DFT results

At the LDA level, half-Heusler YPtSb shows a Poisson's ratio ν_H in the Hill approximation of 0.296, a v_L (polycrystal) of 4.385 km s⁻¹, an aggregate shear-wave velocity V_S of 2.362 km s⁻¹ and a Debye temperature (elastic) of 277.7 K. In the lab, it shows a longitudinal speed of sound of 4.409 km/s (polycrystal, 92.4% dense, ultrasonic pulse echo), a transverse speed of sound of 2.512 km/s (polycrystal, 92.4% dense, ultrasonic pulse echo) and a Debye temperature of 283 K (polycrystal, 92.4% dense, from elastic constants, from ultrasonic pulse-echo speeds of sound).
At the rSCAN level, cubic LiZnP (F-43m) shows a Poisson's ratio ν_H in the Hill approximation of 0.180, a v_L (polycrystal) of 6.316 km s⁻¹, an aggregate shear-wave velocity V_S of 3.944 km s⁻¹ and a Debye temperature (elastic) of 519.2 K.
According to LDA, cubic Sn3As4 (P-43m) has a Poisson's ratio ν_H in the Hill approximation of 0.270, a v_L (polycrystal) of 3.630 km s⁻¹, an aggregate shear-wave velocity V_S of 2.038 km s⁻¹ and a Debye temperature (elastic) of 227.4 K.
At the r²SCAN level, cubic AlSb shows a Poisson's ratio ν_H in the Hill approximation of 0.257, a calculated Vickers hardness (empirical relation) of 4.886 GPa, a v_L (polycrystal) of 4.867 km s⁻¹, an aggregate shear-wave velocity V_S of 2.783 km s⁻¹ and a Debye temperature (elastic) of 297.8 K. Experiment gives it a Poisson's ratio of 0.26 (polycrystal, 298 K), a Knoop hardness of 413 kgf/mm² (zincblende, 300 K), a longitudinal speed of sound of 4.91 km/s, a transverse speed of sound of 2.84 km/s and a Debye temperature of 292 K (referred to 0 K).
According to PBEsol, CsCl-type ZnAg has a Poisson's ratio ν_H in the Hill approximation of 0.388.
At the vdW-DF-cx level, alpha-CsSnI3 (Pm-3m) shows a Poisson's ratio ν_H in the Hill approximation of 0.288, a v_L (polycrystal) of 2.626 km s⁻¹, an aggregate shear-wave velocity V_S of 1.433 km s⁻¹ and a Debye temperature (elastic) of 130.8 K.
According to r2SCAN+D3(BJ), rocksalt SrO (Fm-3m) has a Poisson's ratio ν_H in the Hill approximation of 0.235, a v_L (polycrystal) of 5.958 km s⁻¹, an aggregate shear-wave velocity V_S of 3.505 km s⁻¹ and a Debye temperature (elastic) of 449.2 K. Experiment gives it a Poisson's ratio of 0.235 (isotropic average of measured elastic constants), a longitudinal speed of sound of 5.674 km/s (rock salt, single crystal, 300 K, Hill average from single-crystal constants, ultrasonic pulse), a transverse speed of sound of 3.423 km/s (rock salt, single crystal, 298 K, Hill average from single-crystal constants, ultrasonic pulse) and a Debye temperature of 446 K (rock salt, calorimetric, from very high temperature heat capacity).
According to LDA, alpha-Sn (Fd-3m) has a Poisson's ratio ν_H in the Hill approximation of 0.279, a calculated Vickers hardness (empirical relation) of 3.554 GPa, a v_L (polycrystal) of 3.637 km s⁻¹, an aggregate shear-wave velocity V_S of 2.013 km s⁻¹ and a Debye temperature (elastic) of 206.2 K. When it is measured, the Debye temperature is 210 K (gray, calorimetric, low-temperature limit). When Sn (I41/amd) is measured, the Poisson's ratio is 0.36, the Vickers hardness is 0.0647 GPa (polycrystal, load 0.49 N, 298 K, Vickers microhardness) and the longitudinal speed of sound is 3320 m/s (298 K, rolled). When Sn (β-Sn (white), I41/amd) is measured, the transverse speed of sound is 1650 m/s (293 K).